When Rb₂PdS₂ in Immm (+1% axial strain in the [100] direction) is calculated with rVV10, the computed electronic band gap is 1.04 eV.

We ran evGW0@PBEsol on delafossite silver aluminate in R3̄m ((101̄0)-plane biaxial strain: -0.75%) and found that its computed electronic band gap is 2.77 eV. In experiments on unstrained AgAlO2 (3-layer polytype, R-3m), the band gap is 3.2 eV (powder, diffuse reflectance).

When SrMg₂As₂O₈ in R3̄ is calculated with HSE06, the computed electronic band gap is 5.53 eV.

When Ca4Cu3AuGa2 in Cm (-1% biaxial strain in the (001) plane) is calculated with HSE06, the computed electronic band gap is 0.00 eV.

When Ti₃ZnAl₃Si₂ in P6̄2m is calculated with PBEsol, the computed electronic band gap is 0.00 eV.

When CaZnGeH in P4/nmm is calculated with LDA, the computed electronic band gap is 0.00 eV.

We ran v2-sregTM on TiGe in Pnma (lattice parameters set to ZrGe values) and found that its computed electronic band gap is 0.00 eV.

When SnBr₂ (tin(II) bromide) in C2/m is calculated with rVV10, the computed electronic band gap is 1.69 eV. Measurements on SnBr2 (Pnma) find a band gap of 3.5 eV (single crystal, 300 K, optical absorption).

When GeS₂ (germanium disulfide) in I4̄2d (-2.4% axial strain in the [110] direction) is calculated with HSE06, the computed electronic band gap is 3.81 eV. Measurements on unstrained GeS2 (amorphous, glass) find an optical gap of 3.2 eV (approximate).

We ran optB86b-vdW on Ti₂MoS₄Se₂ in P6̄m2 and found that its computed electronic band gap is 0.00 eV.

When CsHSe in P21/m is calculated with HISS+SOC, the computed electronic band gap is 3.94 eV.

We ran PBEsol+SOC on LaFe₂ in Fd3̄m and found that its computed electronic band gap is 0.00 eV.

We ran PBEsol+DMFT on Rh₅Pb in R32 and found that its computed electronic band gap is 0.00 eV.

We ran PBEsol on Ti₃MnAu₈ in Immm (remark: doubtful: it relaxed to a cell whose proportions differ from the given one's by over 8%) and found that its computed electronic band gap is 0.00 eV.

We ran HISS on La₂GaTe in P4/mmm and found that its computed electronic band gap is 0.00 eV.

When Mg₃ZnO₄ in Pmm2 (+3% equibiaxial strain in (001), other strain components zero) is calculated with mTASK, the computed electronic band gap is 3.70 eV.

When Ca4Po3Te in Pm-3m is calculated with r2SCAN, the computed electronic band gap is 1.84 eV.

When Mg2Pd3Sn in C2/m is calculated with HSE12, the computed electronic band gap is 0.00 eV.

We ran HSE06+D3(BJ) on VTaCSe2 in P3m1 (+1.5% biaxial strain in the (11-20) plane) and found that its computed electronic band gap is 0.00 eV.

We ran SG4 on PtAl₇ in P2/m and found that its computed electronic band gap is 0.00 eV.

When MnAl2Te4 in I-42m (+2.25% shear strain between [001] and [110]) is calculated with GW (G₀W₀@r²SCAN), the computed electronic band gap is 2.44 eV.

When Bi₃SbS₃Te₃ in Pm (-2.4% axial strain in the [010] direction) is calculated with LDA, the computed electronic band gap is 0.38 eV.

When LiSb₃O₄F₂ in Amm2 is calculated with LDA, the computed electronic band gap is 2.40 eV.

When NbRh2Al3 in P4/mmm (+2% biaxial strain in the (001) plane) is calculated with PBEsol, the computed electronic band gap is 0.00 eV.

When RbKBi₂F₈ in C2/m is calculated with HISS+SOC, the computed electronic band gap is 5.98 eV.

When Heusler HfPd2Al in Fm-3m is calculated with LDA (VWN), the computed electronic band gap is 0.00 eV. When HfPd2Al (Fm-3m) is measured, the band gap is 0 eV (L2_1, a metal, no gap).

We ran HSE06 on ZrMoC₂ in R3m and found that its computed electronic band gap is 0.00 eV.

We ran HSE06 on Al₃NPAs in P3m1 (pressure: 16 GPa) and found that its computed electronic band gap is 0.26 eV.

We ran HSE06 on CdIn2SiO6 in R3 (+2.25% biaxial strain in the (0001) plane) and found that its computed electronic band gap is 2.76 eV.

When BeLiAgGeS₄ in I4̄ is calculated with HSE06, the computed electronic band gap is 2.39 eV.

We ran HSE06 on CaCu₂SiS₄ in I4̄2m and found that its computed electronic band gap is 3.10 eV.

We ran HISS on CdI2-type germanium diiodide ((0001)-plane biaxial strain: -0.75%) and found that its computed electronic band gap is 2.87 eV. In experiments on unstrained GeI2 (P-3m1), the band gap is 2.59 eV (optical measurement).